* YPdZn (Cmcm): GGA-PBEsol enthalpy of formation -0.73 eV/atom
* Rh3CuNi4 (P4/mmm): MS1 (remark: doubtful: it includes the strain energy of another functional's geometry) enthalpy of formation 0.07 eV/atom
* Al5Sn (Cmmm), in the unit cell of Al5Ge: WC density of states N(E) averaged over approximately EF ± 0.2 eV 0.392 states/eV per atom
* NiAu3Al8 (Pm-3m): PET-OMat-S (machine-learned potential) enthalpy of formation -0.45 eV/atom
* SrCuSeF (P4/nmm): GGA-PBEsol calculated band-gap energy 1.30 eV; vs measured: SrCuSeF (P4/nmm): band gap 2.8 eV (film, UV-vis-NIR optical transmission)
* HfW2N3 (R32): SCAN density of states N(E) averaged over approximately EF ± 0.4 eV 0.347 states/eV per atom
* NbCo2Si2 (I4/mmm): LDA (VWN) density of states N(E) averaged over approximately EF ± 0.4 eV 0.607 states/eV per atom
* Mn2FeGe (F-43m): PET-OMat-S (machine-learned potential) polycrystalline longitudinal sound velocity 6.435 km s⁻¹, aggregate shear-wave velocity VS 3.508 km s⁻¹, Debye temperature ΘD from the average sound velocity 514.3 K